Computed values

[PET-MAD-S 1.6 (machine-learned potential)] Cl8PdPt (Imm2, orthorhombic): average volume per atom = 22.7 Å^3/atom
[PBE+D2] MoSTe (R3m, rhombohedral), external pressure of 2 GPa: average volume per atom = 20.4 Å^3/atom
[DFT (LDA)] TiW (Cmmm): average volume per atom = 15.3 Å^3/atom
[DFT (PBE)] SnSiGe2O8 (C2/c): average volume per atom = 10.0 Å^3/atom
[PET-OMat-S (machine-learned potential)] C3HfTa2 (I4/mmm, tetragonal): average volume per atom = 11.6 Å^3/atom
[TPSS] HfO4Ti (I4_1md, tetragonal), (001)-plane biaxial strain: +1.5%: average volume per atom = 11.9 Å^3/atom
[r2SCAN+rVV10] CrGe3La (P6_3/mmc, hexagonal), (0001)-plane biaxial strain: -2% (remark: doubtful): average volume per atom = 18.7 Å^3/atom [experiment: unstrained CrGe3La (P63/mmc): volume = 19.20 Å³/atom (295 K, diffraction)]
[DFT (PBEsol)] O6RuSr2Zr (I4/m, tetragonal), (001)-plane biaxial strain: +1.2%: average volume per atom = 13.0 Å^3/atom